DFT results

The (11-20) facet of rubidium scandium mercury bromide RbScHgBr6 in P312 (7.1 Å film) was studied in r2SCAN+D3(BJ), where its calculated bandgap energy equals 3.00 eV.
CrPS3Te in C2/m was studied in HISS, where its calculated bandgap energy equals 1.62 eV.
Within HSE06, ordered Hg0.25Zn0.75S in Amm2 is found to have a calculated bandgap energy of 2.08 eV.
Within LDA, the (001) facet of AgSn2Bi intermetallic in Cmcm (8.5 Å film) is found to have a calculated bandgap energy of 0.00 eV.
ordered PtSe0.5S1.5 in P-3m1 was studied in N12-SX, where its calculated bandgap energy equals 1.19 eV.
Sc3YCNS2 in C2/m was studied in r2SCAN+D3(BJ), where its calculated bandgap energy equals 0.00 eV.
The (001) surface of In4GeS3 in Pmmn (8.5 Å film) was studied in optPBE-vdW, where its calculated bandgap energy equals 0.00 eV.
The (010) facet of cadmium zinc selenide Cd2ZnSe3 in Imm2 (12.6 Å film) was studied in r2SCAN+D3(BJ)-ATM, where its calculated bandgap energy equals 1.69 eV. In the lab, bulk Cd2ZnSe3 (alloy, P63mc) shows a band gap of 1.99 eV (295 K, photoluminescence).
Within PBEsol, the (010) facet of ordered Cd0.5Zn0.5S in Pmc21 (13.8 Å film) is found to have a calculated bandgap energy of 1.71 eV.
Within HSEsol+SOC, AlNi2SiGe2 in P1 is found to have a calculated bandgap energy of 0.00 eV.
the aluminum oxide Al2O3 in C2/c was studied in HSEsol, where its calculated bandgap energy equals 6.43 eV. Experimentally, Al2O3 (phase not stated) has a band gap of 8.8 eV.
The (11-20) facet of potassium bismuth telluride KBiTe2 in R-3m (4.5 Å film) was studied in TM, where its calculated bandgap energy equals 1.72 eV.
Within PBEsol, In2GaBi3 intermetallic in P2/m is found to have a calculated bandgap energy of 0.00 eV.
The (010) facet of TaV4Ga3 intermetallic in Immm (10.3 Å film) was studied in PBEsol, where its calculated bandgap energy equals 0.00 eV.
Within HSE06, the lanthanum yttrium gold germanide La3YAu4Ge4 in C2/m is found to have a calculated bandgap energy of 0.00 eV.
The (111) surface of L12 Mn3Sb in Pm-3m (8.7 Å film) was studied in r2SCAN, where its calculated bandgap energy equals 0.00 eV.
Within PBEsol, the (100) surface of Co2B in I4/mcm (4.9 Å film) is found to have a calculated bandgap energy of 0.00 eV. Measurements on bulk Co2B (I4/mcm) find a band gap of 0 eV (a metal, no gap).
The (10-10) facet of lithium zirconium fluoride Li2ZrF6 in P-31m (12.9 Å film) was studied in HISS, where its calculated bandgap energy equals 10.23 eV.
Within SOGGA, ScPtNiGa intermetallic in P63mc is found to have a calculated bandgap energy of 0.00 eV.
Within N12-SX, a (11-20) film of Ba2AuCu (about 9 Å thick) is found to have a calculated bandgap energy of 0.00 eV.
Within HSE06, the (100) facet of ZrTaAg intermetallic in P4/nmm (8.5 Å film) is found to have a calculated bandgap energy of 0.00 eV.
The (110) facet of Ba2CdAsBi in Cmc21 (13.7 Å film) was studied in HSE06, where its calculated bandgap energy equals 0.85 eV.
Within HSE06, the nickel copper selenide Ni4CuSe8 in F-43m is found to have a calculated bandgap energy of 0.00 eV.
The (100) facet of vanadium aluminum oxide VAlO3 in P21/m (9.8 Å film) was studied in PBEsol+DMFT (remark: not the ground state), where its calculated bandgap energy equals 1.13 eV.
Within r2SCAN, the silver tin selenide Ag2SnSe3 in Cmc21 is found to have a calculated bandgap energy of 0.20 eV. When Ag2SnSe3 (phase not stated) is measured, the band gap is 0.81 eV (293 K, photoelectric gap, photoconductivity).
Within LDA, the (010) facet of silver indium zirconium telluride AgInZrTe3 in P21/m (8.2 Å film) is found to have a calculated bandgap energy of 0.68 eV.
Within r2SCAN+SOC, the (100) facet of MoGeSi in P4/nmm (5.1 Å film) is found to have a calculated bandgap energy of 0.00 eV.
the calcium lanthanum gallium sulfide CaLaGaS4 in P21/m was studied in HSE06, where its calculated bandgap energy equals 2.42 eV.
Ga4AlAs5 in Cm was studied in LDA, where its calculated bandgap energy equals 0.58 eV. Experiment gives Al0.2Ga0.8As (alloy, F-43m) a band gap of 1.7 eV (film, host layers of quantum well solar cell).
Within r2SCAN+rVV10, ordered CdSn2Se0.5S2.5 in Amm2 is found to have a calculated bandgap energy of 0.00 eV.
Within PBEsol, the rubidium potassium cadmium phosphide Rb2K2CdP2 in R-3m is found to have a calculated bandgap energy of 0.74 eV.
The (100) facet of lead tin sulfide Pb4SnS5 in I4/m (18.6 Å film) was studied in HISS+SOC (remark: doubtful: the cells may differ in a second way, such as a distortion that only some of them made, so their differences needn't come from the stated change), where its calculated bandgap energy equals 1.37 eV. As measured, bulk Pb0.8Sn0.2S (alloy, Pnma) has a band gap of 1.22 eV (295 K, diffuse reflectance).